First-principles data

Q: What does DFT-r2SCAN give for YRh2Ge2 in I4/mmm?
A: The lattice constant a is 4.111 Å, the lattice constant c is 10.30 Å, the density is 8.391 g/cm³ and the mean distance to the nearest neighbour is 2.587 Å.
In experiments on it, a = 4.103, c = 10.207 Å (CeAl2Ga2 type).

Q: What does DFT-PBEsol give for rock-salt TiN in Fm-3m, no. 225 (uniaxial [111] strain of +2.4%)?
A: The lattice constant a is 4.221 Å, the density is 5.468 g/cm³, the mean distance to the nearest neighbour is 2.110 Å, the shortest distance from N to its first shell of neighbours is 2.110 Å, the longest distance from N to its first shell of neighbours is 2.110 Å and the mean transverse strain is -0.614 %.
In the lab, unstrained TiN (cubic, Fm-3m) shows a = 4.24 Å (298 K) and a density of 5.4 g/cm³ (293 K).

Q: What does DFT-PBEsol give for zinc-blende ZnS in F-43m, no. 216 (under 5 GPa)?
A: The lattice constant a is 5.254 Å, the density is 4.463 g/cm³, the mean distance to the nearest neighbour is 2.275 Å, the shortest distance from S to its first shell of neighbours is 2.275 Å, the longest distance from S to its first shell of neighbours is 2.275 Å and the change in volume is -5.348 %.
Experimentally, ZnS (zinc blende, F-43m) at ambient pressure has a = 5.43 Å. Experimentally, ZnS (β (cubic), F-43m) at ambient pressure has a density of 4.1 g/cm³ (theoretical density).

Task: estimate the DFT-PBEsol result for ordered Ge0.125Si0.875 in P-4m2, no. 115.
Answer: lattice constant a 3.862 Å, lattice constant c 10.92 Å, density 2.745 g/cm³ and mean distance to the nearest neighbour 2.360 Å

Task: estimate the DFT-PBEsol result for Sc2GaN3 in I4/mmm (-3% uniaxial strain along [001]).
Answer: lattice constant a 3.151 Å, lattice constant c 12.74 Å, density 5.295 g/cm³, mean distance to the nearest neighbour 2.084 Å, shortest distance from Sc to its first shell of neighbours 2.085 Å and longest distance from Sc to its first shell of neighbours 2.228 Å

Q: What does DFT-PBEsol give for TaRuNiAl in P4mm, no. 99?
A: The lattice constant a is 2.992 Å, the lattice constant c is 6.148 Å, the density is 11.10 g/cm³ and the mean distance to the nearest neighbour is 2.575 Å.

Task: estimate the DFT-PBEsol result for InBN2 in P-4m2 (-1% biaxial strain in the (001) plane).
Answer: lattice constant a 2.887 Å, lattice constant c 4.677 Å, density 6.544 g/cm³, mean distance to the nearest neighbour 1.766 Å, shortest distance from B to its first shell of neighbours 1.653 Å and longest distance from B to its first shell of neighbours 1.653 Å

Q: What does DFT-PBEsol give for TiHfCN in P3m1, no. 156?
A: The lattice constant a is 3.075 Å, the lattice constant c is 5.269 Å, the density is 9.712 g/cm³ and the mean distance to the nearest neighbour is 2.187 Å.

Q: What does DFT-PBEsol give for tetragonal PdO in P42/mmc, no. 131 (under 15 GPa)?
A: The lattice constant a is 2.923 Å, the lattice constant c is 5.347 Å, the density is 8.900 g/cm³, the mean distance to the nearest neighbour is 1.981 Å, the shortest distance from O to its first shell of neighbours is 1.981 Å and the longest distance from O to its first shell of neighbours is 1.981 Å.
When PdO (P42/mmc) is measured, a = 3.036, c = 5.327 Å (0% H2O end of hydrated oxide series, X-ray diffraction). When PdO (P42/mmc) at ambient pressure is measured, the density is 8.31 g/cm³.

Q: What does DFT-PBEsol give for ordered Ga0.5Al0.5N in Pmc21, no. 26?
A: The lattice constant a is 3.148 Å, the lattice constant b is 5.441 Å, the lattice constant c is 5.097 Å, the density is 4.745 g/cm³ and the mean distance to the nearest neighbour is 1.905 Å.

Task: estimate the DFT-PBEsol result for Li2CN2 in I4/mmm, no. 139 (uniaxial [001] strain of +2%).
Answer: lattice constant a 3.625 Å, lattice constant c 8.867 Å, density 1.536 g/cm³, mean distance to the nearest neighbour 1.566 Å, shortest distance from Li to its first shell of neighbours 2.061 Å and longest distance from Li to its first shell of neighbours 2.061 Å
In the lab, unstrained Li2CN2 (I4/mmm) shows a = 3.687, c = 8.668 Å (X-ray diffraction). In the lab, unstrained Li2CN2 (tetragonal, I4/mmm) shows a density of 1.51 g/cm³.

Task: estimate the DFT-PBEsol result for LiBGeO4 in I-4, no. 82 (under 6 GPa).
Answer: lattice constant a 4.426 Å, lattice constant c 6.774 Å, density 3.863 g/cm³, mean distance to the nearest neighbour 1.573 Å, shortest distance from B to its first shell of neighbours 1.467 Å and longest distance from B to its first shell of neighbours 1.467 Å
Experimentally, LiBGeO4 (I-4) at ambient pressure has a = 4.501, c = 6.898 Å.

Task: estimate the DFT-PBEsol result for LuAuGe in P63mc, no. 186.
Answer: lattice constant a 4.382 Å, lattice constant c 7.020 Å, density 12.65 g/cm³ and mean distance to the nearest neighbour 2.707 Å
Measurements on it find a = 4.378, c = 7.114 Å (diffraction).

Q: What does DFT-PBEsol give for GaAl2P2As in I-4m2, no. 119?
A: The lattice constant a is 3.912 Å, the lattice constant c is 16.58 Å, the density is 3.410 g/cm³ and the mean distance to the nearest neighbour is 2.385 Å.

Q: What does DFT-PBEsol give for B1 AgBr (under 6 GPa)?
A: The lattice constant a is 5.506 Å, the density is 7.473 g/cm³, the mean distance to the nearest neighbour is 2.753 Å, the shortest distance from Br to its first shell of neighbours is 2.753 Å, the longest distance from Br to its first shell of neighbours is 2.753 Å and the change in volume is -8.589 %.
Experiment gives AgBr (Fm-3m) at ambient pressure a = 5.76 Å and a density of 6.49 g/cm³.

Task: estimate the DFT-PBEsol result for NaInSe2 in R-3m, no. 166.
Answer: lattice constant a 3.969 Å, lattice constant c 20.86 Å, density 5.178 g/cm³, mean distance to the nearest neighbour 2.821 Å, shortest distance from Na to its first shell of neighbours 3.001 Å and longest distance from Na to its first shell of neighbours 3.001 Å
Experiment gives NaInSe2 (R-3m) a = 3.972, c = 20.89 Å (powder, X-ray diffraction).